Computed values

delafossite AgAlO2 (R-3m), [11-20] axis strained by +1.5%, remaining dimensions unchanged by LDA → calculated E_g 1.5 eV [observed: unstrained AgAlO2 (R-3m): optical gap = 3.6 eV (powder, diffuse reflectance)]
tetragonal Au3In4Sn (P4mm) by optB88-vdW → volume 24 Å^3/atom
tetragonal TaNbNi3 (P4mm) by r2SCAN+rVV10 → calculated E_g 0.0 eV
ScCr2Ge2 (I4/mmm) by rMS-RPBEl → total magnetic moment per atom 0.0 μB per atom
LaMnP2 (R-3m) by optB88-vdW → total magnetic moment per atom 0.6 μB per atom
dry ice (CO2), at 1.5 GPa by r2SCAN+D3(BJ) → calculated E_g 7.7 eV
hexagonal Sc2Co3Ir3B4 (P6/mmm) by r2SCAN → volume 12 Å^3/atom
rhombohedral Mg7S5Se2 (R-3m), (0001) biaxial strain, ε = -1.6% by PBEsol → electron effective mass m* 0.33 m₀
trigonal CoNi2Cu3Sn6 (P3m1) by MACE-MPA-0 (machine-learned potential) → K_0 90 GPa
C3NH5Cl, 2D sheet by HSE06 → calculated direct band gap 5.568 eV
monoclinic Nb2TaW6 (C2/m) by PBEsol → K_0 277 GPa
O1-NiO2, shear strain of +2.25% between the [11-20] and [1-100] directions by rev-vdW-DF2 (remark: doubtful) → electron effective mass m* 0.75 m₀
tetragonal Zr5NiZn4 (P4/mmm) by r2SCAN (remark: doubtful: the average over energy may be far from the value at the Fermi level itself, and can even change the other way) → DOS within ~0.2 eV of E_F 0.727 states/eV per atom
CsMgIrCl6 (P312) by LDA+SOC (remark: doubtful) → electron effective mass m* 2.66 m₀
orthorhombic Ga4PAsSb2 (Amm2), at 0.5 GPa by HSE06 → E_onset (α = 10 μm⁻¹) 2.167 eV, reflectance at 589 nm 35.07 %, index of refraction at 589 nm 3.861, optical constant k at λ = 589 nm 0.394, index of refraction at 193 nm 1.420, optical constant k at λ = 193 nm 2.716
tetragonal Mn2Mo3Pt2Ni3 (P4/mmm), (110) biaxial strain, ε = +2% by BEEF-vdW → total magnetic moment per atom 0.8 μB per atom
orthorhombic BaSrZr2O6 (Pmma), Pmma ordered phase, 67% dissimilar pairs by r2SCAN → volume 14 Å^3/atom
monoclinic C2H8MgN2O4Te2 (P21/c), at 8 GPa by r2SCAN+D3(BJ) (remark: doubtful) → m_h* (harmonic average over directions) 0.915 m₀
monoclinic ZnWO4 (P2/c), at 10 GPa by HSE06 → calculated direct band gap 4.492 eV
triclinic C10H6N2Se2 (P-1) by HSE06+D3(BJ) → calculated direct band gap 0.755 eV
trigonal CaYAu2Sn2 (P-3m1), lattice fixed to that of CaYCu2Sn2 by HSE06 → DOS within ~0.2 eV of E_F 0.387 states/eV per atom
rhombohedral Sn7S2Se2Te3 (R-3m), (0001) biaxial strain, ε = -1.2% by r2SCAN → cell parameter a 4.276 angstrom, unit-cell parameter c 74.62 angstrom, density ρ 6.054 g/cc, mean nearest-neighbour distance 3.008 angstrom, shortest bond length from S to its first coordination sphere 2.930 angstrom, longest S bond length in the first coordination shell 2.935 angstrom
tetragonal BaLiSeF (P4/nmm) by PBEsol (remark: without LO-TO splitting) → highest Γ-point phonon frequency 402 1/cm
Cr3Co4Sn2 (P-3m1) by r2SCAN (remark: not the ground state; doubtful: it includes the strain energy of another functional's geometry) → E_f 0.2 eV per atom